Simulation summary

When cubic Pt$_{3}$AuAl$_{8}$ (Pm-3m, No. 221) is calculated with r2SCAN meta-GGA, the volume per atom is 17.4 Å^3/atom.
We ran LC-ωPBE on hexagonal SnTe (P6$_{3}$/mmc, No. 194) (remark: doubtful) and found that its theoretical E$_{gap}$ is 4.25 eV. In experiments on SnTe (Fm-3m), the band gap is 0.3 eV (0 K).
We ran SCAN+rVV10 on tetragonal K4OBrI (I4mm) and found that its formation energy per atom is -1.69 eV per atom.
We ran PET-OMat-S (machine-learned potential) on NaMgSb (F-43m) and found that its volume per atom is 28.5 Å^3/atom. In the lab, NaMgSb (P4/nmm) shows a volume of 27.57 Å³/atom (diffraction).
We ran GGA-PBEsol on tetragonal TiNb$_{3}$C$_{2}$N$_{2}$ (P4/mmm, No. 123) and found that its theoretical E$_{gap}$ is 0.00 eV.
When tetragonal BaZnAg$_{3}$ (I4mm, No. 107) is calculated with PET-OMat-S (machine-learned potential), the volume per atom is 24.9 Å^3/atom.
We ran HSE06 hybrid DFT on rhombohedral MgCd$_{4}$S$_{2}$Se$_{3}$ (R3m, No. 160) and found that its elastic constant C$_{13}$ is 36.05 GPa, its elastic constant C$_{33}$ is 88.51 GPa, its elastic constant C$_{44}$ is 15.12 GPa, its Poisson's ratio (Hill) is 0.351, its polycrystalline longitudinal elastic wave velocity v$_{l}$ is 4.007 km s⁻¹ and its aggregate shear-wave velocity V$_{S}$ is 1.921 km s⁻¹.
We ran optB86b-vdW on tetragonal Al$_{3}$InTe$_{4}$ (I-42m, No. 121) (remark: doubtful: it includes the strain energy of another functional's geometry) and found that its mixing enthalpy with respect to I4/mcm InTe and I4/mcm AlTe is 87.88 meV atom⁻¹.
When rhombohedral Hg$_{4}$S$_{3}$Te (R3m, No. 160) is calculated with PET-OMAD-S (machine-learned potential), the bulk modulus B$_{0}$ is 52 GPa.
When rhombohedral NiSiO$_{3}$ (R-3, No. 148) (-2.25% axial strain in the [0001] direction) is calculated with HSE06 hybrid DFT, the theoretical E$_{gap}$ is 5.13 eV.
We ran GGA-PBEsol on tetragonal SnGeSe$_{4}$ (I-4, No. 82) and found that its formation energy per atom is -0.25 eV per atom.
When CdTe (+1.6% [110] uniaxial strain, lateral dimensions fixed) is calculated with DFT-LDA (remark: without LO-TO splitting), the top zone-centre optical mode is 147 cm^-1. Measurements on unstrained CdTe (F-43m) find a highest zone-centre phonon of 141 cm⁻¹ (Raman scattering).
When tetragonal IrAgCu$_{2}$ (P4/mmm, No. 123) is calculated with HSE06 hybrid DFT, the lowest optical-branch frequency at the BZ center (negative for an imaginary mode) is 80.88 cm^-1.
We ran r2SCAN meta-GGA on monoclinic Mg$_{2}$SiTeSe$_{3}$ (Cm, No. 8) and found that its formation energy per atom is -0.93 eV per atom.
We ran GGA-PBEsol on RbLi2YCl6 (R-3) (at 4 GPa) (remark: without LO-TO splitting) and found that its top zone-centre optical mode is 365 cm^-1.
We ran MACE-MPA-0 (machine-learned potential) on orthorhombic Ta$_{3}$Nb$_{3}$MoW$_{2}$Mn$_{3}$ (Imm2, No. 44) and found that its formation energy per atom is -0.10 eV per atom.